formula; symmetry; system; method; remark; highest Γ-point phonon frequency [cm-1]; expt.
tetragonal zircon bismuth vanadate; -; biaxial ε_∥ = +1.5%, (001) plane; HISS; without LO-TO splitting; 925; unstrained BiVO4 (I41/amd): highest zone-centre phonon = 858 cm⁻¹ (Raman)
AlCl₃ (aluminum chloride); No. 148; at 3 gigapascals; CHGNet 0.3.0+D3(BJ) (machine-learned potential); without LO-TO splitting; 358; -
Br₃I; No. 2; at 1 gigapascals; rVV10; without LO-TO splitting; 204; -
MgO₄Ru; No. 30; biaxial ε_∥ = +0.8%, (001) plane; SevenNet-0 (machine-learned potential); without LO-TO splitting; 651; -